Computed values

linear response in r2SCAN gives hexagonal Sc5Ru3 in P6_3/mcm an electron-phonon mass enhancement parameter λ of 0.60.

linear response in r2SCAN predicts that hexagonal TiCu5 in P-62m (spin-orbit: if heavy) has an electron-phonon mass enhancement parameter λ of 0.39.

linear response in PBEsol gives trigonal diniobium carbide in P-3m1 an electron-phonon mass enhancement parameter λ of 0.41.

linear response in r2SCAN gives tetragonal Hf2TcAl in P4/mmm an electron-phonon mass enhancement parameter λ of 0.15.

linear response in r2SCAN predicts that monoclinic Y5ZrN4 in C2/m has an electron-phonon mass enhancement parameter λ of 0.33.

linear response in PBEsol gives ThSi2-type yttrium disilicide in I4_1/amd an electron-phonon mass enhancement parameter λ of 0.68.

linear response in r2SCAN gives tetragonal ScZr4N4 in I4/m an electron-phonon mass enhancement parameter λ of 0.72.

linear response in r2SCAN gives orthorhombic Sr2Cu2In in Immm an electron-phonon mass enhancement parameter λ of 0.34.

linear response in r2SCAN predicts that D019 MgCd3 has an electron-phonon mass enhancement parameter λ of 0.36. In the lab, it shows an electron–phonon coupling constant of 0.33 (ordered hcp, approximate, from point-contact EPI function, point-contact spectroscopy).

linear response in PBEsol predicts that rhombohedral Ir3S8 in R-3 has an electron-phonon mass enhancement parameter λ of 0.59.

linear response in r2SCAN predicts that orthorhombic Sc2AsSe in Imma (spin-orbit: if heavy) has an electron-phonon mass enhancement parameter λ of 0.29.

linear response in r2SCAN gives tetragonal Ti6CN2 in P4_2/mnm an electron-phonon mass enhancement parameter λ of 0.32.

linear response in r2SCAN predicts that cubic YIn7 in Fm-3m has an electron-phonon mass enhancement parameter λ of 0.86.

linear response in r2SCAN predicts that tetragonal HoRu2Si2 in I4/mmm has an electron-phonon mass enhancement parameter λ of 0.30.

linear response in PBEsol gives cubic niobium monoxide in Pm-3m an electron-phonon mass enhancement parameter λ of 0.47.

linear response in r2SCAN predicts that orthorhombic LaNi2Al5 in Immm has an electron-phonon mass enhancement parameter λ of 0.25.

linear response in r2SCAN gives tetragonal Y8InS4 in I4/m an electron-phonon mass enhancement parameter λ of 0.19.

linear response in r2SCAN gives CuAl2-type Zr2Ni (spin-orbit: if heavy) an electron-phonon mass enhancement parameter λ of 0.79.

linear response in r2SCAN gives orthorhombic Y2Rh3Ga5 in Ibam an electron-phonon mass enhancement parameter λ of 0.33.

linear response in PBEsol gives rhombohedral Sn3Se4 in R-3m an electron-phonon mass enhancement parameter λ of 0.602.

linear response in r2SCAN gives monoclinic AuAs2 in C2/c an electron-phonon mass enhancement parameter λ of 0.69.

linear response in r2SCAN predicts that orthorhombic HfZr7 in Immm has an electron-phonon mass enhancement parameter λ of 1.01.

linear response in PBEsol gives tetragonal CaMg4Ga2 in P4_2/mnm an electron-phonon mass enhancement parameter λ of 0.68.

linear response in r2SCAN gives Al in Fm-3m an electron-phonon mass enhancement parameter λ of 0.38. Measurements on it find an electron–phonon coupling constant of 0.39 (empirical value).

linear response in r2SCAN predicts that orthorhombic Y4MgAg3 in Pmmm has an electron-phonon mass enhancement parameter λ of 0.48.

linear response in r2SCAN gives orthorhombic dimolybdenum carbide an electron-phonon mass enhancement parameter λ of 0.69. When it is measured, the electron–phonon coupling constant is 0.51 (polycrystal, by McMillan's formula, inverted McMillan formula).

linear response in r2SCAN predicts that pyrite-type rhodium diselenide has an electron-phonon mass enhancement parameter λ of 1.00.

linear response in PBEsol predicts that Nb4SiC3 MAX phase has an electron-phonon mass enhancement parameter λ of 0.70.

linear response in r2SCAN gives orthorhombic Th3C2O in Immm an electron-phonon mass enhancement parameter λ of 0.59.

linear response in r2SCAN predicts that orthorhombic Ho3Rh3Ga8 in Immm has an electron-phonon mass enhancement parameter λ of 0.60.

linear response in r2SCAN predicts that monoclinic Ti2CuSi2 in C2/m has an electron-phonon mass enhancement parameter λ of 0.29.

linear response in r2SCAN gives monoclinic Sc3GeS2 in C2/m (spin-orbit: if heavy) an electron-phonon mass enhancement parameter λ of 0.25.